Compound & Space group & Case & Functional & Theoretical widest gap near the Fermi level [eV] & Theoretical gap between filled and empty levels [eV] & experimental value \\
\hline
monoclinic Zn$_{2}$MgO$_{3}$ & P2$_{1}$ & neutral V$_{O}$ defect (site 2 of 3), 24-atom supercell & HSE06@PBE & 2.468 & 2.468 & Zn2MgO3 (alloy, P63mc): band gap 3.99 eV (film, optical transmission) \\